Simulation summary

pirquitasite (AZTS) in I-4 / the study of doping limits (r2SCAN, against HSE06's band edges) / p-type doping limit above the valence-band top: 0.14 eV / n-type doping limit below the conduction-band bottom: 0.14 eV / higher doping limit: 0.14 eV
h-RuZrAs(20-21) slab / r2SCAN / surface energy: 1.59 J/m²
MgZnSi2P4 in I-4 / r2SCAN+rVV10 / density: 2.84 g/cm³ / energy above competing phases: 17 meV/atom / cohesive energy: 3.86 eV/atom
W7YS16 in R3m / HSE06+D3 (remark: the magnetic order is undecided) / largest atomic moment: 0.38 μB / magnetisation: 0.00 T / lead of parallel spins over the best other order: -5 meV per magnetic atom
SrAuO2 in C2/m, (110) surface / r2SCAN / surface energy: 0.80 J/m²
TaMnPt6 in P4/mmm, (112) surface / r2SCAN / work function: 5.28 eV
Sn2CuCoSc2 in P3m1 / r2SCAN / shear modulus: 55 GPa / Young's modulus: 136 GPa
Sr16RuV7O32 in P4/mmm / r2SCAN+U / largest atomic moment: 1.10 μB / magnetisation: 0.02 T
Al8InAg16B7S32 in I-4 / B3LYP / magnetic moment: 0.00 μB per atom
HgMg2Se3 in Cmc21 / r2SCAN+rVV10 / formation energy: -1.03 eV per atom
Rh3Zr2Hf in Cmcm / r2SCAN+rVV10 / density: 10.49 g/cm³ / energy above competing phases: 48 meV/atom / cohesive energy: 6.88 eV/atom / states at Fermi level: 0.64 per eV per atom
cubic perovskite barium zirconium oxide / r2SCAN+rVV10 / volume: 14.8 Å³ per atom; vs experimental value: volume = 14.73 Å³/atom (diffraction)
SnRh3Sr2 in R-3m / r2SCAN / shear modulus: 43 GPa / Young's modulus: 112 GPa
ScRa5O6 in C2/m / r2SCAN / magnetic moment: 0.00 μB per atom
SnHgAg2Te2S2 in C2 / r2SCAN (remark: no self-trapped carrier was found) / hole self-trapping energy: 0.00 eV
WZ indium monophosphide, H_i defect / r2SCAN+rVV10 / binding energy of one added H atom: -1.57 eV / volume that one added H atom takes up: 5.7 Å³ / change of the cell's net moment with one H atom added: 1 μB